Computed values

[PET-OMat-S (machine-learned potential)] cubic Cu4InLi in F-43m, cubic (remark: without LO-TO splitting): highest-frequency Γ mode without LO–TO splitting = 306 cm^-1
[PBEsol] hexagonal Co3Sc2Si in P63/mmc, hexagonal: volume per atom = 13 Å³/atom [expt.: volume = 13.96 Å³/atom (diffraction)]